{"formula": "CuAu", "sg": "Pm-3m", "observed": "CuAu (P4/mmm): volume = 14.39 Å³/atom (diffraction)", "xc": "r2SCAN", "V/N [Å^3/atom]": 14.5}
{"formula": "PdNb3Ta2", "sg": "Cmmm", "xc": "MACE-MPA-0 (machine-learned potential)", "V/N [Å^3/atom]": 17.7}
{"formula": "MnAl", "sg": "P4/mmm", "xc": "MS-PBEl", "V/N [Å^3/atom]": 13.3}
{"formula": "InBr", "sg": "Fm-3m", "observed": "InBr (Cmcm): volume = 32.67 Å³/atom (diffraction)", "xc": "LDA", "V/N [Å^3/atom]": 32.8}
{"formula": "MgAu3", "sg": "I4/mmm", "observed": "MgAu3 (Cmcm): volume = 16.92 Å³/atom (diffraction)", "xc": "PBEsol", "V/N [Å^3/atom]": 16.9}
{"formula": "K3SbO4", "sg": "P-43n", "case": "(001) plane strained biaxially by -3%", "xc": "PET-OMat-S (machine-learned potential)", "V/N [Å^3/atom]": 20.6}
{"formula": "BaSr2CaMg4Co4Sn8", "sg": "I4/mmm", "xc": "HSE06", "V/N [Å^3/atom]": 23.8}
{"formula": "D022 vanadium trialuminide", "case": "(110) plane strained biaxially by +1%", "xc": "HSE06", "V/N [Å^3/atom]": 14.6}